Computed values

Task: estimate the HSE06 hybrid DFT result for tetragonal Mg2Cd3Te5 (I-4m2).
Answer: computed band gap 2.1 eV
Measurements on Cd0.6Mg0.4Te (alloy, F-43m) find a band gap of 2.35 eV (film, 5 K).

Task: estimate the DD-r²SCANH result for trigonal Cd2Ga2S5 (P-3m1) (cell parameters taken from Mg2Ga2S5).
Answer: computed band gap 2.2 eV

Q: What does HSE06 hybrid DFT give for monoclinic AuSn2 (C2/c)?
A: The computed band gap is 0.0 eV.
Experimentally, AuSn2 (Pbca) has a band gap of 0 eV (a metal, no gap).

Q: What does r²SCAN-L give for monoclinic CsRbK2Au2Sb2 (Pm)?
A: The computed band gap is 1.2 eV.

Q: What does DFT-LDA give for tetragonal NbRh2Cu (P4/mmm) (cell parameters taken from ZrRh2Cu)?
A: The computed band gap is 0.0 eV.

Q: What does r²SCAN+rVV10 give for Zn2PbO4 (Fd-3m)?
A: The computed band gap is 0.0 eV.

Q: What does DSH give for trigonal CsZnInF6 (P312)?
A: The computed band gap is 11.2 eV.

Q: What does HSE06 hybrid DFT give for Hf2InC MAX phase (P63/mmc)?
A: The computed band gap is 0.0 eV.
In the lab, it shows a band gap of 0 eV (211 MAX phase, a metal, no gap).